rock salt ytterbium monoxide / DFT-HSE06 / computed band-gap energy 0.55 eV; vs measured: YbO (Fm-3m): band gap 0.25 eV (film, optical absorption)
Zr12Cu12O4S in R3m, no spin / DFT-r2SCAN / density ρ 7.54 g/cc / cohesion energy 5.41 eV atom⁻¹ / total density of states (TDOS) at E_F 0.703 per eV per atom